Simulation summary

compound, space group, expt., theory, result
LuLiF4, "I41/a, No. 88", -, "r2SCAN, at 300 K with vibrations", cell volume per atom 11.6 A^3/atom
CoP2, "P21/c, No. 14", "band gap 0.34 eV (powder, temperature dependence of resistivity)", HSE06+D3, theoretical smallest direct gap 0.54 eV